r2SCAN meta-GGA gives Ni8Rh4GeSb8Te7 (P3m1) an E$_f$ of -0.30 eV atom⁻¹. r2SCAN meta-GGA gives Cs$_3$Sb$_4$ (Cmcm, #63) a K$_0$ of 11 GPa. r2SCAN+U predicts that Sr$_7$AgCu$_{24}$O$_{32}$ (Cmmm, #65) has a largest local moment of 0.62 μ_B, a magnetic polarization J of 0.00 T and an abs(P(E$_F$)) of 0.00 %. r2SCAN meta-GGA predicts that Mn6Co5Ga (Cmmm) has a cell volume per atom of 12.3 Å³ per atom. r2SCAN+rVV10 gives Pd$_3$BiSbTe$_2$ (P3m1, #156) a cell volume per atom of 22.8 Å³ per atom. r2SCAN meta-GGA gives MgTi$_2$N$_2$ (P4/nmm, #129) a shear modulus G of 89 GPa and an E-modulus of 222 GPa. r2SCAN+rVV10 predicts that HoErOs$_4$ (P6$_3$mc, #186) has a D$_{calc}$ of 17.36 g/cm3, a formation energy ΔE$_{cp}$ relative to the most competing phases of 1 meV per atom and a density of states at the Fermi energy of 1.00 per eV per atom. r2SCAN meta-GGA gives Cs$_2$SrI$_4$ (Pbca, #61) a net magnetization of 0.00 μ_B/atom. r2SCAN meta-GGA predicts that ScTa40Sb8Se8 (C2) has a D$_{calc}$ of 12.50 g/cm3, a formation energy ΔE$_{cp}$ relative to the most competing phases of 82 meV per atom, an atomisation energy per atom of 6.66 eV atom⁻¹ and a density of states at the Fermi energy of 0.59 per eV per atom. r2SCAN meta-GGA predicts that IrSiP (Pmn21) has a K$_0$ of 202 GPa. r2SCAN meta-GGA predicts that the (331) surface of Nb3Ru (Fm-3m) has an E$_{vac}$ − E$_F$ of 4.19 eV. r2SCAN meta-GGA gives Ba$_3$SrGa$_2$Sb$_2$O$_{12}$ (P6$_3$mc, #186) a K$_0$ of 147 GPa. r2SCAN meta-GGA gives RbAgZrSeS$_2$ (P2$_1$/m, #11) an electronic part of the relative permittivity at the r²SCAN level of 6.17. HSE06+D3 gives Mg$_5$TeSe$_3$S (Cm, #8) a cell volume per atom of 19.9 Å³ per atom. r2SCAN meta-GGA predicts that Ca$_{36}$SnN$_{12}$Te$_{17}$ (C2, #5) has an E$_f$ of -1.50 eV atom⁻¹. r2SCAN+U gives Cu(NO3)2 (I41/a) a computed lowest direct bandgap of 2.45 eV. r2SCAN meta-GGA gives Nb3Au (P4/nmm) an E$_f$ of -0.11 eV atom⁻¹. r2SCAN meta-GGA predicts that ordered Mg$_{0.5}$Hg$_{0.5}$S (I$\bar{4}$2d, #122) has a computed energy gap of 1.70 eV. r2SCAN meta-GGA predicts that Mo$_4$GaC$_3$ (P6$_3$/mmc, #194) has a net magnetization of 0.00 μ_B/atom. r2SCAN+rVV10 predicts that SnTcSb$_{10}$As$_{12}$Te$_{36}$ (Pm, #6) has a D$_{calc}$ of 6.19 g/cm3, a formation energy ΔE$_{cp}$ relative to the most competing phases of 35 meV per atom, an atomisation energy per atom of 2.80 eV atom⁻¹ and a density of states at the Fermi energy of 0.09 per eV per atom. r2SCAN meta-GGA predicts that Ir3AuSn4 (P21/c) has a K$_0$ of 149 GPa. r2SCAN meta-GGA gives AgTcO3 (F-43m) a cell volume per atom of 13.1 Å³ per atom. HSE06 hybrid DFT predicts that Ni$_6$V$_2$O$_9$ (P$\bar{1}$, #2) has a cell volume per atom of 9.6 Å³ per atom. r2SCAN+U+rVV10 gives α-VO(SO4) (P4/n) a cell volume per atom of 10.7 Å³ per atom. In the lab, it shows a volume of 11.48 Å³/atom (diffraction). r2SCAN meta-GGA predicts that LiPdH$_2$ (I4$_1$/amd, #141) has an E$_f$ of -0.39 eV atom⁻¹. r2SCAN+rVV10 gives the (001) surface of Ge2TeSe (P21/m) an E$_{vac}$ − E$_{VBM}$ of 4.34 eV. GGA-PBEsol predicts that the (20-21) surface of LaNiZn (P-62m) (no spin) has a surface energy γ of 1.12 J/m². r2SCAN+rVV10 gives Mg$_{26}$SnAs$_{18}$ (R$\bar{3}$m, #166) a D$_{calc}$ of 3.64 g/cm3, a formation energy ΔE$_{cp}$ relative to the most competing phases of 33 meV per atom and an atomisation energy per atom of 3.07 eV atom⁻¹. optB86b-vdW gives LaNiC$_2$ (lanthanum nickel carbide) (Amm2, #38) a D$_{calc}$ of 6.69 g/cm3, a formation energy ΔE$_{cp}$ relative to the most competing phases of -37 meV per atom and a density of states at the Fermi energy of 0.55 per eV per atom. r2SCAN meta-GGA predicts that the CoNi$_3$Si$_4$(012) surface (P2$_1$/m, #11) (treated as non-magnetic) has an E$_{vac}$ − E$_F$ of 4.64 eV. r2SCAN meta-GGA gives Ta3Ge2C2 (R-3m) a cell volume per atom of 13.8 Å³ per atom. r2SCAN meta-GGA gives Mg13TeS12 (C2/m) a shear modulus G of 53 GPa and an E-modulus of 128 GPa.